Calculations on anatase-type SnO2 [I41/amd] with r2SCAN yield a calculated smallest direct gap of 2.817 eV. Measurements on SnO2 (P42/mnm) find a band gap of 3.6 eV (300 K, optical). With GLLB-SC, we obtain for a two-dimensional crystal of BN [Fmm2] (3L) a calculated smallest direct gap of 7.050 eV. Measurements on BN (hexagonal (layered), P63/mmc) find a smallest direct gap of 6.42 eV (film, 300 K, photocurrent excitation spectroscopy). Calculations on the GaAl3PSb3 (010) surface [Cm] (film thickness 4.2 Å) with HSE06 yield a calculated smallest direct gap of 2.243 eV. With PBE, we obtain for SiO2 [I-4] a calculated smallest direct gap of 6.226 eV. Experimentally, SiO2 (P42/mnm) has an optical gap of 8.75 eV (single crystal, 290 K, optical absorption threshold). With HSE06@PBE, we obtain for a sheet of In3GaTe4 [Pm] (3 layers) a calculated smallest direct gap of 1.205 eV. Calculations on the (110) surface of CaMgGe [F-43m] (14.4 Å film) with r2SCAN yield a calculated smallest direct gap of 0.920 eV. With PBEsol, we obtain for the (001) facet of rutile (TiO2) (film thickness 4.5 Å) a calculated smallest direct gap of 1.417 eV. Measurements on bulk TiO2 (rutile, P42/mnm) find a smallest direct gap of 3.2 eV. With HSE03, we obtain for the SnGe2Te3 (010) surface [Cm] (film thickness 8.5 Å) a calculated smallest direct gap of 0.830 eV. Calculations on the PbSiGe2 (11-20) surface [R3m] (film thickness 4.2 Å) with PBEsol yield a calculated smallest direct gap of 0.636 eV. Calculations on open-framework Si (Si24) [Cmcm] with HSE06 yield a calculated smallest direct gap of 1.117 eV. When it is measured, the smallest direct gap is 1.39 eV (powder, optical absorption edge). With HSE06@PBE, we obtain for the (110) surface of In2Si2O7 [C2/m] (10.3 Å film) a calculated smallest direct gap of 4.578 eV. With PBE, we obtain for CaSeO3 [Pnma] a calculated smallest direct gap of 4.364 eV.